DFT results

We ran DFT-PBEsol on tetragonal TbCuAs2 (P4/nmm) (-0.75% biaxial strain parallel to (001)) and found that its lattice constant a is 3.852 Å, its lattice constant c is 9.585 Å, its density is 8.693 g/cm³, its mean distance to the nearest neighbour is 2.639 Å, its shortest distance from Tb to its first shell of neighbours is 2.892 Å and its longest distance from Tb to its first shell of neighbours is 3.170 Å. In the lab, unstrained TbCuAs2 (P4/nmm) shows a = 3.901 Å (powder X-ray diffraction). When rhombohedral MgHg2Be2Te5 (R3m) (under 3 GPa) is calculated with DFT-r2SCAN, the lattice constant a is 4.269 Å, the lattice constant c is 107.0 Å, the density is 6.380 g/cm³, the mean distance to the nearest neighbour is 2.560 Å, the shortest distance from Mg to its first shell of neighbours is 2.684 Å and the longest distance from Mg to its first shell of neighbours is 2.735 Å.